First-principles data

rev-vdW-DF2 predicts that 1T'-TaTe2 has a volume of 26.4 Å³ per atom. In experiments on it, the volume is 26.32 Å³/atom (diffraction).